Simulation summary

crystal	space group	case	functional	remark	calculated band gap [eV]	experiment
In2Al3As4Sb	No. 8	-	LC-ωPBE	-	5.90	-
BaAl2S4	No. 97	-	r²SCANh	-	4.84	BaAl2S4 (cubic, Pa-3): band gap 4.1 eV
half-Heusler TiPtGe	F-43m	+1.5% biaxial strain in the (110) plane	DFT-PBEsol	-	0.74	-
VMnAl2	No. 216	-2% [110] uniaxial strain	HISS	doubtful: the k-points may have missed a band edge, or a crossing of bands	0.21	-
Ga3BP3As	No. 38	at the lattice parameters of Ga3BP3Sb	DFT-r2SCAN	-	1.04	-
Ba3Ti2O7	No. 42	uniaxially strained by -2.25% along [010], zero transverse strain	DFT-r2SCAN	-	2.74	-
InSnSb	P3m1	-	DFT-HSE06	-	0.00	-
ScPd2Au	No. 123	-	MS2	-	0.00	-
Ba2MgS2BrCl	No. 107	-	DFT-HSE06	-	3.52	-
YVO4	No. 141	sheared by +4.5% between the [001] and [100] axes	HISS+SOC	-	5.37	unstrained YVO4 (zircon, I41/amd): band gap 3.8 eV (single crystal, optical absorption and reflectance)
Hf3W2	No. 166	-	DFT (LDA)	-	0.00	-
GaSeS	Pmna	-	DFT-PBEsol	doubtful: it relaxed to a cell whose proportions differ from the given one's by over 8%	1.30	-
3C-SiC	F-43m	+1.5% biaxial strain in the (110) plane	AM05	-	1.11	unstrained SiC (β, sphalerite, F-43m): band gap 2.3 eV (298 K)
InAl4Sb5	Imm2	-	DFT-PBEsol	-	1.01	-
BeLiVO4	I-4	-	DFT-HSE06	-	5.29	-
NaCaAlH6	F-43m	-	DD-r²SCANH	-	4.36	-
InPdCu2Sn8	I4/mmm	-	r²SCAN+rVV10	-	0.00	-
Ca6Te2S3Se	No. 5	-	DFT-HSE06	-	2.60	-
LiRuBr4	No. 82	-	DFT-HSE06	doubtful: a missing or small moment may come from starting with too little spin, or none	1.82	-
Zn3In2O6	No. 160	under biaxial strain of -1.5% in the (0001) plane	DFT-HSE06	-	2.30	unstrained Zn3In2O6 (lamellar, wurtzite-type ZnO slabs interspersed with InO3 lamella, R-3m): band gap 2.6 eV
BaPb3F8	Pm-3m	-	TASK	-	6.73	-
Cs2NaSbSe4	No. 121	-	DFT-HSE06	-	2.71	-
MgVO3	No. 63	under biaxial strain of +1.6% in the (100) plane	DFT-HSE06	-	4.00	-
zinc blende MgTe	-	-	TASK	-	4.36	band gap 3.67 eV (2 K)
InAlS2	No. 15	-	HISS	-	0.98	-
Li2AuGa	No. 216	-	DFT-PBEsol	-	0.00	-
GeSn10C	No. 156	-	DFT-HSE06	-	0.00	-
TaAl	No. 187	-	HSE12s+SOC	-	0.00	TaAl (phase not stated): band gap 0 eV (metallic, no gap)
BaZn2AgSi	I4mm	on the lattice of BaMg2AgSi	SOGGA	-	0.00	-
Zn2SnSeS3	No. 8	-	evGW@r²SCAN	-	3.27	-
wurtzite BeSe	No. 186	(11-20) biaxial strain, ε_∥ = +3%, ε_⊥ = 0	mBEEF	-	3.91	unstrained BeSe (F-43m): band gap 4.0 eV
YScInN3	No. 156	under biaxial strain of -3% in the (0001) plane	DFT-HSE06	-	1.90	-